r2SCAN gives PON [Cc, #9] a formation energy of -1.25 eV per atom. In the lab, PON (alloy, I-42d) shows a formation enthalpy of -371.7 kJ/mol, or -1.284 eV/atom (298 K, high-temperature solution calorimetry in sodium molybdate melt). PBE predicts that USiTe3 [R-3, #148] has a formation energy of -0.31 eV per atom. r2SCAN predicts that SrNi2Ge2 [I4/mmm, #139] has a formation energy of -0.52 eV per atom. r2SCAN gives CsMo2Se2 [P-6m2, #187] a formation energy of -0.83 eV per atom. PBE gives Mn2FeSi [F-43m, #216] a formation energy of -0.34 eV per atom. r2SCAN+U predicts that BaFe2O4 [Imm2, #44] has a formation energy of -2.17 eV per atom. PBE gives matlockite-type PbBrF a formation energy of -1.66 eV per atom. r2SCAN+U gives LiFeSnO4 [Pmc21] a formation energy of -1.92 eV per atom. PBE predicts that BaZnAsH [P4/nmm] has a formation energy of -0.65 eV per atom. PBE predicts that TmBi2O4I [P4/mmm] has a formation energy of -1.92 eV per atom. r2SCAN+rVV10 predicts that Sr2(OH)3F [P21] has a formation energy of -2.36 eV per atom. r2SCAN+rVV10 predicts that CoPSe [P2_13, #198] has a formation energy of -0.47 eV per atom.